[DFT (LDA)] LuScTe2BrCl (Pmm2), +1.5% biaxial strain in the (001) plane: calculated bandgap = 0.35 eV
[AM05] Ti-Ag compound Ti2Ag (I4/mmm, No. 139), -1.5% strain applied along the [001] axis (remark: without LO-TO splitting): maximum zone-center phonon frequency (no LO-TO splitting) = 300 cm-1
[HISS+SOC] ScNbO4 (P2/c), on the lattice of AlNbO4: calculated bandgap = 5.75 eV [expt.: unstrained ScNbO4 (monoclinic wolframite-type, P2/c): band gap = 4.8 eV (powder, UV-vis diffuse reflectance)]
[DFT-r2SCAN] B5N2Sb2As (Cm, No. 8): calculated bandgap = 0.00 eV
[DFT-r2SCAN] Ba3Sc2Cu2O5Se2 (I4/mmm): static dielectric constant ε_0 = 21.0
[DFT-PBEsol] Hf2Sn (I4/mmm): calculated bandgap = 0.00 eV
[DFT-r2SCAN] Pt5Ag (P4/mmm) (remark: without LO-TO splitting): maximum zone-center phonon frequency (no LO-TO splitting) = 185 cm-1
[DFT-PBEsol] calcium magnesium selenide CaMg3Se4 (Cm, No. 8): lowest q = 0 optical phonon frequency ν_opt (minus sign if imaginary) = 39.79 cm-1, ε_∞ (isotropic average) = 4.642, long-wavelength refractive index n_∞ averaged over polarisation directions = 2.155
[PET-MAD-S 1.6 (machine-learned potential)] barium cadmium bismuth fluoride BaCdBiF (P4/nmm, No. 129): ΔE_f = -1.96 eV atom⁻¹
[revPBE0] CaC2-type BaO2, +0.75% strain applied along the [001] axis: calculated minimum direct band gap = 4.702 eV
[PBEsol0] AgTl3As2Se2 (P-4m2, No. 115) (remark: doubtful: the run may have ended in a false, metastable or unconverged electronic or spin state): calculated bandgap = 0.66 eV
[DFT-PBEsol] Fe-Ga-Zn compound Fe3GaZn2 (P6/mmm, No. 191) (remark: not the ground state): magnetic moment = 0.00 Bohr magnetons per atom
[M05-2X] strontium zirconium oxide SrZrO3 (R-3c, No. 167): calculated bandgap = 8.67 eV
[DFT-HSE06] Y3Ru2Au (P4/mmm) (remark: without LO-TO splitting): maximum zone-center phonon frequency (no LO-TO splitting) = 218 cm-1
[MACE-MPA-0 (machine-learned potential)] potassium sodium bismuth bromide KNa2BiBr6 (R3, No. 146): compression modulus = 14 GPa
[DFT-PBEsol] Ge2SnTe3S (Cm, No. 8): D(E) averaged from about 0.4 eV below to about 0.4 eV above E_F = 0.369 states/eV per atom, G_VRH = 13.42 GPa, E_Hill = 35.71 GPa, frequency of the highest optical mode at Γ in the computed cell = 239.2 cm-1, excess enthalpy over a mechanical mixture of C2/m Ge2SnTe4 and C2/m Ge2SnS4 = 9.790 meV atom⁻¹, polycrystalline Poisson's ratio ν (Hill average) = 0.330
[DFT-r2SCAN] sodium lithium actinium phosphide NaLi2AcP2 (P-3m1, No. 164): unit-cell parameter a = 4.407 Å, c-axis lattice parameter = 7.252 Å, mass density = 4.437 g cm⁻³, average nearest-neighbor distance ⟨d_NN⟩ = 2.745 Å
[DFT-HSE06] ordered In0.5Al0.5As0.25P0.75 (R3m, No. 160): calculated minimum direct band gap = 1.775 eV
[MACE-MPA-0 (machine-learned potential)] CdSn4S5 (R-3m): stiffness matrix element C44 = 26.82 GPa, polycrystalline Poisson's ratio ν (Hill average) = 0.364, polycrystalline longitudinal sound velocity = 4.093 km s⁻¹, transverse elastic wave velocity in the polycrystal = 1.893 km s⁻¹, Debye temperature from elastic wave velocities = 219.4 K
[AM05] potassium gold hydride KAuH2 (Immm, No. 71): average volume per atom = 19.1 A^3/atom
[PET-OMAD-S (machine-learned potential)] zinc blende AlN, under +1.2% shear between [001] and [110]: lowest q = 0 optical phonon frequency ν_opt (minus sign if imaginary) = 643.0 cm-1
[OFR2] Hf-Zn compound Hf5Zn (P-62m, No. 189): D(E) averaged from about 0.2 eV below to about 0.2 eV above E_F = 0.740 states/eV per atom
[DFT-PBEsol] ordered In0.25Ga0.75P (Pmm2, No. 25) (remark: without LO-TO splitting): maximum zone-center phonon frequency (no LO-TO splitting) = 376 cm-1
[DFT-HSE06] Co-Al compound Co3Al (I4/mmm, No. 139): calculated bandgap = 0.00 eV